According to rVV10, rhombohedral Bi2Te3 (R-3m) has a P-wave velocity of 2.76 km/s, a transverse speed of sound of 1.58 km/s and a Debye characteristic temperature of 152 K. In experiments on it, the longitudinal speed of sound is 2.8 km/s (polycrystal, 300 K, resonant ultrasound), the transverse speed of sound is 1.55 km/s (polycrystal, 300 K, resonant ultrasound) and the Debye temperature is 155 K (rhombohedral). According to r²SCAN+rVV10, hcp Tl has a P-wave velocity of 1.98 km/s, a transverse speed of sound of 0.759 km/s and a Debye characteristic temperature of 81.3 K. When it is measured, the longitudinal speed of sound is 1630 m/s (293 K), the transverse speed of sound is 480 m/s and the Debye temperature is 79 K (0 K, calorimetric, low-temperature limit). According to vdW-DF3-opt2, CeNi<sub>2</sub>Al<sub>3</sub> (No. 191) has a P-wave velocity of 5.98 km/s, a transverse speed of sound of 3.53 km/s and a Debye characteristic temperature of 461 K. According to rev-vdW-DF2, NdAlGe (No. 109) has a P-wave velocity of 5.02 km/s, a transverse speed of sound of 3.00 km/s and a Debye characteristic temperature of 351 K. According to vdW-DF2, LuCo<sub>3</sub>B<sub>2</sub> (No. 191) has a P-wave velocity of 6.02 km/s, a transverse speed of sound of 3.44 km/s and a Debye characteristic temperature of 507 K. Experiment gives it a Debye temperature of 476 K (calorimetric, specific heat). At the rVV10 level, LaTe3 (Cmcm) shows a P-wave velocity of 3.21 km/s, a transverse speed of sound of 1.74 km/s and a Debye characteristic temperature of 171 K. Experiment gives it a Debye temperature of 180 K (from the low-temperature heat capacity, on a single crystal). According to r²SCAN+rVV10, 211 MAX phase Cr<sub>2</sub>AlC has a P-wave velocity of 8.15 km/s, a transverse speed of sound of 5.07 km/s and a Debye characteristic temperature of 744 K. When it is measured, the longitudinal speed of sound is 7.215 km/s (polycrystal, ultrasonic speeds of sound), the transverse speed of sound is 4770 m/s, or 4.77 km/s (211 MAX phase) and the Debye temperature is 648 K (211 MAX phase, calorimetric). At the RPBE level, B1 PbTe shows a P-wave velocity of 2.89 km/s, a transverse speed of sound of 1.71 km/s and a Debye characteristic temperature of 163 K. Experimentally, it has a longitudinal speed of sound of 2910 m/s (rock-salt, ultrasonic), a transverse speed of sound of 1600 m/s (NaCl type) and a Debye temperature of 130 K (calorimetric). At the LDA level, A15 V<sub>3</sub>Ir shows a P-wave velocity of 6.38 km/s, a transverse speed of sound of 3.45 km/s and a Debye characteristic temperature of 487 K. Measurements on it find a Debye temperature of 445 K (calorimetric, specific heat). According to AM05, RuIn3 (P42/mnm) has a P-wave velocity of 4.48 km/s, a transverse speed of sound of 2.55 km/s and a Debye characteristic temperature of 299 K. In experiments on it, the Debye temperature is 258 K (single crystal, calorimetric, specific heat). At the r2SCAN level, rock-salt HfN shows a P-wave velocity of 6.04 km/s, a transverse speed of sound of 3.45 km/s and a Debye characteristic temperature of 499 K. As measured, it has a Debye temperature of 421 K (calorimetric). At the r2SCAN level, wurtzite InN (P63mc) shows a P-wave velocity of 5.61 km/s, a transverse speed of sound of 2.88 km/s and a Debye characteristic temperature of 383 K. Experimentally, it has a Debye temperature of 660 K (298 K). According to revTPSS, marshite (CuI) has a P-wave velocity of 3.27 km/s, a transverse speed of sound of 1.58 km/s and a Debye characteristic temperature of 174 K. Experimentally, it has a longitudinal speed of sound of 2.797 km/s (zincblende, single crystal, 300 K, Hill average of single-crystal constants, ultrasonic pulse) and a Debye temperature of 165 K (from elastic constants, from the elastic constants measured by Hanson et al.). According to vdW-DF-cx, Ni<sub>3</sub>TeO<sub>6</sub> (No. 146) has a P-wave velocity of 6.62 km/s, a transverse speed of sound of 3.39 km/s and a Debye characteristic temperature of 519 K. At the revPBE level, potassium blue bronze (K<sub>3</sub>Mo<sub>10</sub>O<sub>30</sub>) shows a P-wave velocity of 3.97 km/s, a transverse speed of sound of 2.29 km/s and a Debye characteristic temperature of 234 K. Measurements on K0.30MoO3 (alloy, C2/m) find a Debye temperature of 320 K (calorimetric, low-temperature specific heat). According to revTPSS, SmCrO3 (Pnma) has a P-wave velocity of 6.56 km/s, a transverse speed of sound of 3.54 km/s and a Debye characteristic temperature of 522 K. At the BLYP level, PdGa (No. 198) shows a P-wave velocity of 3.63 km/s, a transverse speed of sound of 1.92 km/s and a Debye characteristic temperature of 250 K. At the rev-vdW-DF2 level, 1T-CrTe<sub>2</sub> (No. 164) shows a P-wave velocity of 3.16 km/s, a transverse speed of sound of 1.71 km/s and a Debye characteristic temperature of 190 K. At the rVV10 level, half-Heusler TiCoSb (F-43m) shows a P-wave velocity of 5.66 km/s, a transverse speed of sound of 3.14 km/s and a Debye characteristic temperature of 402 K. When it is measured, the longitudinal speed of sound is 5.691 km/s (half-Heusler, ceramic), the transverse speed of sound is 3.23 km/s (half-Heusler, ceramic) and the Debye temperature is 416 K (polycrystal, from elastic constants, from speeds of sound). At the PBE level, EuO (No. 225) shows a P-wave velocity of 4.58 km/s, a transverse speed of sound of 2.70 km/s and a Debye characteristic temperature of 351 K. Experiment gives it a Debye temperature of 350 K. At the revPBE+D3 level, α-SnS shows a P-wave velocity of 3.77 km/s, a transverse speed of sound of 2.24 km/s and a Debye characteristic temperature of 254 K. Experimentally, it has a longitudinal speed of sound of 3715 m/s (ultrasonic pulse echo), a transverse speed of sound of 1701 m/s, or 1.701 km/s (ultrasonic pulse echo) and a Debye temperature of 300 K (orthorhombic layer, calorimetric, three-dimensional Debye fit over narrow temperature range). At the rVV10 level, zinc-blende ZnS (No. 216) shows a P-wave velocity of 5.33 km/s, a transverse speed of sound of 2.84 km/s and a Debye characteristic temperature of 342 K. As measured, it has a longitudinal speed of sound of 5.38 km/s (sphalerite), a transverse speed of sound of 2.56 km/s (sphalerite, mean value for mineral) and a Debye temperature of 315 K (zincblende). According to revPBE+D3, Ba6Ge25 (P4132) has a P-wave velocity of 3.65 km/s, a transverse speed of sound of 2.07 km/s and a Debye characteristic temperature of 236 K. As measured, it has a Debye temperature of 250 K (type-IX clathrate, calorimetric, heat capacity). At the SCAN level, Mn3Sn (P63/mmc) shows a P-wave velocity of 3.85 km/s, a transverse speed of sound of 2.55 km/s and a Debye characteristic temperature of 330 K. According to revPBE+D3, Ni3Sn-type Sc<sub>3</sub>In has a P-wave velocity of 5.27 km/s, a transverse speed of sound of 3.13 km/s and a Debye characteristic temperature of 368 K. As measured, it has a Debye temperature of 343 K (from elastic constants, sound velocity). According to RPBE, chalcopyrite CdGeAs<sub>2</sub> (No. 122) has a P-wave velocity of 3.99 km/s, a transverse speed of sound of 2.25 km/s and a Debye characteristic temperature of 246 K. Experimentally, it has a longitudinal speed of sound of 3.78 km/s and a Debye temperature of 257 K (chalcopyrite, 4.2 K, from elastic constants). At the SCAN level, ZnWO<sub>4</sub> (No. 13) shows a P-wave velocity of 5.45 km/s, a transverse speed of sound of 2.60 km/s and a Debye characteristic temperature of 389 K. At the PBE level, PbFCl-type BaClF shows a P-wave velocity of 3.83 km/s, a transverse speed of sound of 2.02 km/s and a Debye characteristic temperature of 232 K. According to PBEsol, V2C (Pbcn) has a P-wave velocity of 8.55 km/s, a transverse speed of sound of 4.66 km/s and a Debye characteristic temperature of 704 K. As measured, V2C (phase not stated) has a Debye temperature of 490 K (calorimetric, low-temperature specific heat). At the revPBE+D3 level, NaAlGe (No. 129) shows a P-wave velocity of 4.86 km/s, a transverse speed of sound of 2.78 km/s and a Debye characteristic temperature of 336 K. According to BLYP, LaNiC2 (Amm2) has a P-wave velocity of 5.71 km/s, a transverse speed of sound of 3.25 km/s and a Debye characteristic temperature of 436 K. Experiment gives LaNiC2 (Amm2) a Debye temperature of 445 K (orthorhombic Amm2, calorimetric, low-temperature specific heat). At the r²SCAN+U level, Y3Fe5O12 (Ia-3d) shows a P-wave velocity of 7.20 km/s, a transverse speed of sound of 3.85 km/s and a Debye characteristic temperature of 561 K. In the lab, it shows a longitudinal speed of sound of 7.193 km/s (garnet, cubic, 293 K, Hill average of single-crystal constants, ultrasonic pulse), a transverse speed of sound of 3.886 km/s (garnet, 293 K, Hill average of single-crystal elastic constants, ultrasonic pulse) and a Debye temperature of 510 K.